{"formula": "tetragonal Fr2WOCl5", "sg": "I4mm, #107", "case": "under 8 GPa pressure", "xc": "HSE06 hybrid DFT", "V/N [Å³/atom]": 23.7}
{"formula": "Ga4CN2O", "sg": "I-42m", "case": "on the lattice of Al4CN2O", "xc": "DFT-LDA", "theoretical E_gap [eV]": 2.07}
{"formula": "Ti2RhPtGa2", "sg": "P-6m2", "case": "+2.4% biaxial strain in the (0001) plane", "xc": "DFT-LDA", "density of states within about 0.2 eV of the Fermi energy [states/eV per atom]": 0.507}
{"formula": "beta-PbO2", "sg": "P42/mnm", "case": "+1.5% uniaxial strain along [100], other dimensions held", "xc": "DFT-LDA", "remark": "without LO-TO splitting", "maximum zone-center phonon frequency (no LO-TO splitting) [cm^-1]": 650, "measured": "unstrained PbO2 (P42/mnm): highest zone-centre phonon 653 cm⁻¹ (Raman)"}
{"formula": "cubic BPO4", "sg": "F-43m, #216", "xc": "r2SCAN meta-GGA", "low-frequency dielectric constant": 4.9}
{"formula": "tetragonal Cu2PdZn3", "sg": "P4/mmm, #123", "xc": "HSE06 hybrid DFT", "theoretical E_gap [eV]": 0.00}
{"formula": "orthorhombic Sr2IrRhN2", "sg": "Pmmm, #47", "xc": "vdW-DF", "formation energy [eV per atom]": -0.87}
{"formula": "tetragonal In5P2Bi3", "sg": "I-4m2, #119", "xc": "MACE-MPA-0 (machine-learned potential)", "GH [GPa]": 10.67, "Hill Young's modulus EH [GPa]": 29.48, "second-order elastic constant C11 [GPa]": 55.73, "second-order elastic constant C12 [GPa]": 28.94, "second-order elastic constant C13 [GPa]": 37.50, "second-order elastic constant C33 [GPa]": 53.40}
{"formula": "cubic FrCsKLaI6", "sg": "F-43m, #216", "xc": "HSE06 hybrid DFT", "remark": "doubtful: the cell and its end members may not have kept one structure", "E_mix (ref. Fr2KLaI6 and Cs2KLaI6, both Fm-3m) [meV/atom]": 0.007}
{"formula": "LaAgGa2Al", "sg": "I-4m2", "xc": "DFT (PBEsol)", "K0 [GPa]": 87}
{"formula": "orthorhombic Zr2Zn3Al", "sg": "Pmm2, #25", "xc": "HSE12s", "V/N [Å³/atom]": 17.6}
{"formula": "cubic Zr3N4", "sg": "Fd-3m, #227", "xc": "optB86b-vdW", "theoretical E_gap [eV]": 0.59, "measured": "Zr3N4 (cubic (c-Zr3N4), I-43d): band gap 1.6 eV"}
{"formula": "Zr2PtS6", "sg": "P-3m1", "xc": "MN15", "theoretical direct gap Eg,dir [eV]": 3.563}
{"formula": "monoclinic CuC4N2H4Cl2", "sg": "C2/m, #12", "case": "under 1.5 GPa pressure", "xc": "r2SCAN+D3(BJ)", "lowest q = 0 optical phonon frequency ν_opt (minus sign if imaginary) [cm^-1]": 101.4}
{"formula": "cubic Ag2RuBr6", "sg": "Fm-3m, #225", "xc": "LAK", "remark": "not the ground state", "density of states within about 0.2 eV of the Fermi energy [states/eV per atom]": 0.443, "spin polarization around the Fermi energy [%]": -100, "largest local magnetic moment (spin contribution) [μB]": 1.415}
{"formula": "orthorhombic SrIn2O4", "sg": "Ama2, #40", "xc": "SevenNet-0 (machine-learned potential)", "formation energy [eV per atom]": -1.84}